DFT results

| Formula | Space group | Case | experimental value | Functional | Remark | Result |
|---|---|---|---|---|---|---|
| NiLuC2 | P4/nmm, no. 129 | - | - | DFT (r2SCAN) | - | rigidity modulus 102 GPa; elastic modulus 261 GPa |
| Ag5AsS4 | Cmc2_1, no. 36 | - | - | DFT (PBE) | - | crystal density 5.56 g/cm³; energy above the convex hull of competing phases 17 meV atom⁻¹; cohesive energy per atom 2.87 eV per atom |
| MgPH2Cl | Pmm2, no. 25 | - | - | DFT (r2SCAN) | - | cell volume per atom 19.9 Å3/atom |
| SnMn4Sb3 | P-6m2, no. 187 | - | - | DFT (r2SCAN) | - | maximum local moment m_max 3.88 μB; magnetisation μ0M 0.98 T; absolute DOS spin polarization at EF 12 %; E(lowest non-FM order) − E(FM) 21 meV per magnetic atom |
| Cs3SnTe | P63/mmc | - | - | DFT (PBE) | - | cell volume per atom 73.0 Å3/atom |
| Au5Ag3S4 | P-1, no. 2 | - | - | r2SCAN+rVV10 | - | total magnetic moment per atom 0.00 μB per atom |
| rhombohedral BiI3 | - | - | smallest direct gap 1.96 eV (single crystal, spectroscopic ellipsometry) | hybrid DFT (HSE06) | - | theoretical smallest valence-to-conduction band separation at the same k-point 3.13 eV |
| Cu3Cs6Cl10 | Fmmm, no. 69 | - | - | r2SCAN+rVV10 | the magnetic order is undecided | maximum local moment m_max 0.39 μB; magnetisation μ0M 0.02 T; E(lowest non-FM order) − E(FM) 0.0 meV per magnetic atom |
| Ta2WRu | Fm-3m | - | - | DFT (r2SCAN) | - | heat of formation -0.32 eV per atom |
| NiAgCs2F6 | Cmcm, no. 63 | - | - | r2SCAN+U | - | theoretical smallest valence-to-conduction band separation at the same k-point 0.70 eV |
| AlGaBaTe4 | P4/nbm, no. 125 | - | - | G0W0 with spin-orbit coupling | - | theoretical energy band gap 1.91 eV |
| CsMn2AsPo | I4mm | transition: Néel | - | r2SCAN+rVV10 fit to orders, Monte Carlo | - | Néel temperature TN from a fit to the energies of magnetic orderings 504 K |
| Mn4KAsS3 | Amm2, no. 38 | transition: Néel | - | PBE+U linear response, Monte Carlo | - | Néel temperature from linear-response theory 428 K |
| LaAcN3 | I213 | - | - | DFT (r2SCAN) | - | crystal density 8.51 g/cm³; energy above the convex hull of competing phases 159 meV atom⁻¹; cohesive energy per atom 5.38 eV per atom |
| NaMnFeF6 | P321 | - | ordered moment 4.7 μB (for Mn, 2 K, neutron powder diffraction) | r2SCAN+U | - | maximum local moment m_max 4.22 μB; magnetisation μ0M 0.00 T; E(lowest non-FM order) − E(FM) -38 meV per magnetic atom |
| G-phase Ni16Cr6Si7 | - | - | - | DFT (r2SCAN) | - | heat of formation -0.42 eV per atom |
| La2Ca5N10 | C2/m, no. 12 | - | - | DFT (r2SCAN) | - | heat of formation -0.81 eV per atom |
| V5Ba5O14 | P-3m1, no. 164 | - | - | r2SCAN+U | - | crystal density 5.53 g/cm³; energy above the convex hull of competing phases 1 meV atom⁻¹ |
| ScLi2RbF6 | R3m, no. 160 | - | - | DFT (r2SCAN) | - | cell volume per atom 14.6 Å3/atom |
| Fe2O3 | C2/m, no. 12 | - | Fe2O3 (α, corundum, R-3c): ordered moment 5 μB (for Fe, approximate, neutron diffraction); Fe2O3 (γ, Fd-3m): saturation magnetisation 0.5 T (powder, single-domain recording particles) | DFT (PBE) | - | maximum local moment m_max 3.34 μB; magnetisation μ0M 0.00 T; E(lowest non-FM order) − E(FM) -357 meV per magnetic atom |
| ilmenite-type TiZnO3 | - | - | formation enthalpy -309.1 kcal/mol (298 K) | r2SCAN+rVV10 | - | heat of formation -2.71 eV per atom |
| Hf3Se2S4 | P3m1, no. 156 | - | - | r2SCAN+rVV10 | - | heat of formation -1.72 eV per atom |
| ZrMgF6 | R-3, no. 148 | - | - | r2SCAN0 | - | cell volume per atom 15.6 Å3/atom |
| CuZnBS3 | C2221 | - | - | an optimally tuned hybrid (PBE-based) | - | tuned short-range exact-exchange mixing parameter 26.5 %; quadratic spread of the Wannier function used to tune the functional 0.63 Å² |
| CuAg2TlTe2 | C2/m, no. 12 | - | - | hybrid DFT (HSE06) | - | theoretical energy band gap 0.51 eV |
| LiCrO(SO4) | P-1 | - | - | r2SCAN+U | - | crystal density 3.36 g/cm³ |
| Cr2Al2S5 | R-3m, no. 166 | - | - | DFT (r2SCAN) | - | maximum local moment m_max 3.42 μB; magnetisation μ0M 0.00 T; absolute DOS spin polarization at EF 0.0 %; E(lowest non-FM order) − E(FM) -46 meV per magnetic atom |
| MnZn4N4F | I-4, no. 82 | - | - | r2SCAN+rVV10 | - | E(lowest non-FM order) − E(FM) 2 meV per magnetic atom |
| Ni6Lu13 | Im-3, no. 204 | - | - | DFT (r2SCAN) | - | cell volume per atom 23.0 Å3/atom |
| (NH4)2B4O7 | Fdd2 | - | - | hybrid DFT (HSE06) | - | theoretical energy band gap 6.30 eV |
| Al4Ti3 | P-6m2, no. 187 | - | - | DFT (r2SCAN) | - | crystal density 3.72 g/cm³; energy above the convex hull of competing phases 116 meV atom⁻¹; cohesive energy per atom 4.40 eV per atom; electronic density of states at the Fermi level N(EF) 0.64 per eV per atom |
| Na3B3O8H4 | Cc, no. 9 | - | - | hybrid DFT (HSE06) | - | theoretical energy band gap 6.79 eV |